How well do first-principles methods describe HoP (Fm-3m)?

Density. Measurements give 7.304 g/cm³ (X-ray). Calculations give 7.28 g/cm³ with r²SCAN and 7.35 g/cm³ with r²SCAN+rVV10.

Volume. Measurements give 22.26 Å³/atom (diffraction) and 22.19 Å³/atom (diffraction). Calculations give 22.12 Å³/atom with r²SCAN+rVV10 and 22.35 Å³/atom with r²SCAN.